DFT results

ordered In0.625Ga0.25Al0.125N (P3m1); DFT (PBEsol); calculated band gap: 0.16 eV
Pt6TiHg (P4/mmm); r2SCAN meta-GGA; mean atomic volume: 15.8 Å³/atom
ordered Ba0.5Sr0.5ZnCl4 (I-4); r2SCAN meta-GGA; mass per unit volume: 3.315 g/cm^3; mean nearest-neighbor separation: 2.413 Å; a-axis lattice constant: 6.587 Å; c: 14.76 Å; avg. NN distance at the Ba site (8 neighbors): 3.146 Å
C6H11NO5 (P1), under uniaxial strain of +1.5% in the [010] direction; DFT-LDA; calculated direct band gap: 4.726 eV
GeIBr2 (C2/m); r2SCAN+D3(BJ); electron effective mass m*: 1.20 m0
Sc2PSb (P63/mmc); r2SCAN meta-GGA; mass per unit volume: 4.576 g/cm^3; mean nearest-neighbor separation: 2.747 Å; a-axis lattice constant: 3.919 Å; c: 13.24 Å; avg. NN distance at the Sb site (6 neighbors): 2.930 Å
Zn4Cd2STe2Se3 (Cm); DFT (PBEsol); mean atomic volume: 25.4 Å³/atom
TiReS4 (R3m); rev-vdW-DF2; formation energy from the elements: -0.89 eV atom⁻¹
NaH (P63/mmc); PBEsol+D3(BJ); mean atomic volume: 15.3 Å³/atom [lab value: NaH (Fm-3m): volume 14.53 Å³/atom (diffraction)]
PrRbSe2 (R-3m), +2.4% biaxial strain parallel to (10-10); DFT (PBEsol) (remark: doubtful: the cells may be in different spin or electronic states, so their differences needn't come from the stated change); density of states within about 0.2 eV of the Fermi energy: 1.603 states/eV per atom; ⟨vF⟩: 0.471 10⁵ m/s; strain energy per atom: -7.388 meV per atom
MgGaInSe4 (R3m); DFT (PBEsol) (remark: without LO-TO splitting); maximum zone-center phonon frequency (no LO-TO splitting): 319 1/cm
ordered Sr0.5Ca1.5ZnNAs (Pm); HSE06 hybrid DFT; strong-absorption edge at α = 10 × 10⁴ cm⁻¹: 2.955 eV; reflectance R at λ = 589 nm: 24.38 %; optical constant n at 589 nm: 2.950; imaginary part of the refractive index at 589 nm: 0.029; optical constant n at 193 nm: 1.705; imaginary part of the refractive index at 193 nm: 1.667
ZnPt3Sc4 (P4/mmm); r2SCAN meta-GGA; a-axis lattice constant: 3.335 Å; c: 12.87 Å; mass per unit volume: 9.634 g/cm^3; mean nearest-neighbor separation: 2.845 Å; min. Sc–1NN distance: 2.836 Å; first-shell Sc bond distance (max.): 3.335 Å
Pd4Ag3Sn2 (C2/m); r2SCAN meta-GGA; calculated band gap: 0.00 eV
Ba4P2S (Fd-3m); PET-OMAD-S (machine-learned potential); incompressibility: 29 GPa
MnZn12 (Im-3), on the lattice of MnAl12; PBEsol+DMFT; largest local d moment surviving at long times in the paramagnet: 2.796 Bohr magnetons; largest instantaneous d-shell moment m_inst: 3.086 Bohr magnetons
Co4WNb (F-43m); MACE-MPA-0 (machine-learned potential); Hill-averaged shear modulus GH: 85.70 GPa; modulus of elasticity (Hill average): 229.6 GPa; c11: 345.2 GPa; c12: 185.7 GPa; c44: 89.88 GPa; νH: 0.340
C12H14Cl2N2O8 (P-1), external pressure of 3 GPa; evGW@r2SCAN; calculated direct band gap: 6.946 eV
ordered Ba0.8Ca0.2Te (R-3m), +1.5% biaxial strain parallel to (0001); HSE06 hybrid DFT; lattice strain Δd/d0 of the (0001) planes: -1.403 %
InPtNb (P-62m); DFT (PBEsol); mean atomic volume: 17.4 Å³/atom
In5AlP4As2 (P3m1); HSEsol; calculated direct band gap: 0.966 eV
RhHfP (Pnma), -1.5% biaxial strain parallel to (001); DFT (PBEsol); mean atomic volume: 14.4 Å³/atom
Ti2ZnTe4 (C2/m); r2SCAN+rVV10; density of states within about 0.2 eV of the Fermi energy: 0.783 states/eV per atom
Sn2PbCaO6 (Fm-3m); r2SCAN meta-GGA; mean atomic volume: 13.3 Å³/atom